First-principles data

DFT-LDA predicts that 2H-WS2 has an E_form of -1.05 eV per atom. As measured, WS2 (P63/mmc) has a formation enthalpy of -62 kcal/mol (298 K).

MACE-MPA-0 (machine-learned potential) gives TiVHfO6 (P3m1, No. 156) a cell volume per atom of 9.9 Å^3/atom.

DFT (PBE) gives Al2Ag9Ni (P-3m1, No. 164) (at 2.5 GPa) a N(E) within ~0.4 eV of EF of 0.396 states/eV per atom.

DFT (PBEsol) gives TiZrN2 (Cmmm, No. 65) (-0.5% biaxial strain in the (010) plane) a N(E) within ~0.4 eV of EF of 0.375 states/eV per atom, a strain-induced change in total energy of 0.953 meV/atom and a mean in-plane stress (negative in compression) of -2.765 GPa.

revPBE gives HfSrPb2O6 (Fm-3m, No. 225) a cell volume per atom of 17.6 Å^3/atom.

HSE06 hybrid DFT predicts that Ti2Si3C5 (P3m1, No. 156) has a calculated lowest direct band-gap energy E_dir of 2.096 eV.

MACE-MPA-0 (machine-learned potential) predicts that InAgSe2 (P3m1, No. 156) has a cell volume per atom of 29.3 Å^3/atom. As measured, InAgSe2 (I-42d) has a volume of 27.00 Å³/atom (diffraction).

PET-OMat-S (machine-learned potential) predicts that Al4P2AsSb (Pmm2, No. 25) (-1% biaxial strain in the (010) plane) (remark: without LO-TO splitting) has a highest optical phonon frequency at Γ of 398 cm^-1.

DFT (PBEsol) predicts that Ge2Si (P3m1) has an electron band mass of 0.27 m_0.

PET-OMat-S (machine-learned potential) gives TiSb (P6_3/mmc, No. 194) an E_form of -0.39 eV per atom.

DFT (PBEsol) predicts that TiFe2PbO6 (R3, No. 146) (+1% biaxial strain in the (0001) plane, other dimensions held) has a total magnetic moment per atom of 0.00 μB per atom.

PET-OMAD-S (machine-learned potential) predicts that AlGaIn2N4 (Pm, No. 6) has an E_form of -0.50 eV per atom.

DFT (PBE) predicts that PtZrP2Cl2 (P2/m, No. 10) has a N(E) within ~0.2 eV of EF of 0.303 states/eV per atom.

PBEsol+D3(BJ) predicts that tetragonal LaOCl has an electron band mass of 0.86 m_0.

r2SCAN meta-GGA gives B2 AuLu (+2% biaxial strain in the (001) plane) a mean carrier speed at the Fermi energy of 7.630 10⁵ m/s and a mean in-plane stress (negative in compression) of 2.467 GPa.

DFT (PBE) predicts that VTiGe2 (Pmm2, No. 25) has a unit cell dimension a of 2.941 Å, a b of 4.132 Å, a c-axis length of 5.069 Å, a crystal density of 6.579 g/cc, an avg. NN distance rNN of 2.661 Å and a shortest Ti–X distance (X in the first shell) of 2.690 Å.